C10H8Br2N2Pb in No. 15 by r²SCAN+rVV10 → elastic tensor component C46 0.8 GPa
Bi4O7 in P-1 by HSE06 → calculated smallest direct gap 2.33 eV, calculated band gap with SOC 2.14 eV, calculated minimum direct band gap with spin-orbit coupling 2.27 eV; vs experimental value: band gap 1.82 eV (powder, UV-vis diffuse reflectance), band gap 1.89 eV (optical gap quoted from earlier work)
CrAsO4 in Cmcm by r²SCAN+U → conduction-band effective mass along a 0.92 m_0, conduction-band effective mass along b 1.1 m_0, electron mass parallel to the c-axis 1.2 m_0
Fr3K(SeO3)2 in No. 164 by r²SCAN → number of electrons in occupied 3p states per K atom 6.0, K 3p-band center vs. VBM (occupied states) -12.11 eV, number of electrons in occupied 4p states per Se atom 2.2, Se 4p-band center vs. VBM (occupied states) -4.38 eV, number of electrons in occupied 2p states per O atom 5.0, O 2p-band center vs. VBM (occupied states) -1.93 eV
SrAl2Se2S2 in No. 66 by GW (G0W0@r²SCAN) → calculated bandgap energy 5.1 eV
Zr3CSbN in No. 164 by r²SCAN → 400–700 nm absorption cross section per volume of a sphere in water in the small-particle limit 21 μm²/μm³, 700–1350 nm absorption cross section per volume of a sphere in water in the small-particle limit 4.5 μm²/μm³
Sc2NbNi9 in No. 123 by r²SCAN → calculated bandgap energy 0.0 eV
Cs2NiP2 in No. 63 by r²SCAN + SOC → E_g (r2SCAN+SOC) 0.66 eV